At the PBEsol level, AlMoN2 (space group P-3m1) (at p = 3 GPa) shows a cell volume per atom of 9.0 Å3/atom.

At the r2SCAN level, delafossite CuTaN2 (space group R-3m) (-0.8% equibiaxial strain in (10-10)) shows a cell volume per atom of 12.3 Å3/atom. In experiments on unstrained CuTaN2 (R-3m), the volume is 12.38 Å³/atom (293 K, diffraction).